DFT results

IrLaO5 in No. 15 / AM05 / DOS within ~0.4 eV of E_F: 0.667 states/eV per atom / spin polarization ratio near the Fermi energy: 12.10 % / highest spin moment of any atom: 0.540 μB
AlGa3Ge4O14 in P1 / DFT (r2SCAN) / ΔE_f: -2.08 eV atom⁻¹
TaNiB in Cmcm, (001) surface, 4.6 Å film / SG4 (remark: doubtful) / DOS within ~0.2 eV of E_F: 0.867 states/eV per atom
Ca3MnNiO6 in No. 167 / r2SCAN-L (remark: not the ground state) / highest spin moment of any atom: 2.631 μB; vs measured: ordered moment 2.2 μB (for Mn, neutron powder diffraction)
CrIr2Rh in I-4m2, neutral Ir vacancy (site 1 of 2), 32-atom cell / SCAN+rVV10 / DOS within ~0.4 eV of E_F: 0.931 states/eV per atom / spin polarization ratio near the Fermi energy: 15.29 % / highest spin moment of any atom: 2.679 μB
VSnO4 in Cmmm / DFT (r2SCAN) / V/N: 10.9 Å3/atom
Al2C2CrZr3 in No. 156, neutral Al_{Zr} defect (site 1 of 3), 32-atom supercell, elemental reference states / PET-OMat-S (machine-learned potential) / E_f: 1.77 eV
Au8Cu2Mn, (110) surface slab, ~8 Å thick, indexed on the ordered crystal's axes, outermost Au replaced by Ag / DFT (PBEsol) / E_vac − E_F: 4.59 eV
Cr2NbSe6 in No. 12, neutral V_{Cr} defect, 27-atom supercell, elemental reference states / PET-OMat-S (machine-learned potential) (remark: doubtful: it includes the strain energy of another functional's geometry) / E_f: 2.75 eV
GaHfPdRu in No. 119, (100) facet, slab thickness = 4.2 Å / PET-OMAD-S (machine-learned potential) / surface energy: 1.71 J m⁻²
MgTaRh2 in P4/mmm, (110) surface, 8.6 Å film / DFT (PBEsol) / DOS within ~0.2 eV of E_F: 0.605 states/eV per atom
AlCoMn2 in No. 216, Rh_{Co} defect, 1/8 substitution / r2SCAN+rVV10 / substitutional energy: -1.08 eV
Ir2MgMo in No. 123, Ru_{Ir} defect, 1/16 substitution / PET-OMat-S (machine-learned potential) / substitutional energy: 0.83 eV
Mg5Se4Te in No. 119, (100) facet, slab thickness = 8.6 Å / DFT (r2SCAN) / CBM depth below vacuum: 3.10 eV
BPSi2 in No. 122, Sb_{P} defect, 1/16 substitution / DFT (PBEsol) / calculated gap between the highest occupied and lowest unoccupied levels: 0.137 eV
Pt3Se5Te3Zr in No. 156, I_{Se} defect (site 5 of 5), 1/15 substitution / TM (remark: doubtful: it includes the strain energy of another functional's geometry) / substitutional energy: 0.27 eV
Al2Si2SO5 in Cm / DFT (PBEsol) (remark: doubtful) / conduction-band effective mass: 1.27 mₑ
NbNi4P2 in No. 136, (001) facet, slab thickness = 7.0 Å / DFT (r2SCAN) / E_vac − E_F: 4.73 eV
Cl6CuInLaTl in No. 146 / DFT (PBEsol) / onset of the high-absorption region (α ≥ 10/μm): 2.272 eV / R(589 nm): 21.92 % / refractive index n (λ = 589 nm): 2.743 / k at 589 nm: 0.209 / refractive index n (λ = 193 nm): 1.835 / k at 193 nm: 1.298
N5Nb2TiZr2 in No. 107 / DFT (r2SCAN) / lattice parameter a: 3.146 Å / cell parameter along the c axis: 22.38 Å
At5Cs2Li3 in No. 12, (010) facet, slab thickness = 9.6 Å / DFT (PBEsol) / CBM depth below vacuum: 2.41 eV
ZnV2O4 in I41/amd, Mg substituting for V, 1 in 8 / optPBE-vdW / DOS within ~0.4 eV of E_F: 0.542 states/eV per atom / spin polarization ratio near the Fermi energy: 5.91 % / net μ_spin per cell: 1.509 μB / highest spin moment of any atom: 1.471 μB
Ag2STe in No. 36, neutral V_{Ag} defect (next to 2 S), 32-atom supercell, elemental reference states / DFT (r2SCAN) / E_f: 0.07 eV
Bi2GaSbTe6, As_{Te} defect (site 5 of 6) in a sheet, 1/12 substitution / DFT (LDA) / E_vac − E_F: 5.40 eV
MoTaW2 in No. 44, (010) facet, slab thickness = 9.0 Å / EAM (force field) / surface energy: 2.33 J m⁻²
HgS3Zn2 in No. 1 / r2SCAN+D3(BJ) / conduction-band effective mass: 0.19 mₑ
CoNiSn4 in No. 166, (11-20) facet, slab thickness = 4.3 Å / PET-OMat-S (machine-learned potential) / surface energy: 0.72 J m⁻²
BaO6Ta2 in No. 123, neutral V_{Ta} defect, 36 atoms per supercell / hybrid DFT (HSE06) (remark: doubtful) / net μ_spin per cell: 0.500 μB / highest spin moment of any atom: 1.455 μB
GeNb2Ni2Si in No. 99, Mo_{Nb} defect (next to 4 Ge, 4 Nb, 4 Ni and 1 Si), 1/8 substitution / hybrid DFT (HSE06) / DOS within ~0.4 eV of E_F: 0.519 states/eV per atom
Ta6AgAu3 in Amm2 / SevenNet-l3i5 (machine-learned potential) / ΔE_f: -0.09 eV atom⁻¹
Ba3CaO9Ru2 in No. 164, Hf_{Ba} defect (site 1 of 2), 1/6 substitution / DFT (r2SCAN) (remark: doubtful: the average over energy may be far from the value at the Fermi level itself, and can even change the other way) / DOS within ~0.4 eV of E_F: 0.633 states/eV per atom
MgGa2Te4 in I-4, Ca substituting for Mg, 1 in 5 / hybrid DFT (HSE06) / calculated widest band gap in the vicinity of the Fermi level: 2.269 eV / calculated gap between the highest occupied and lowest unoccupied levels: 2.269 eV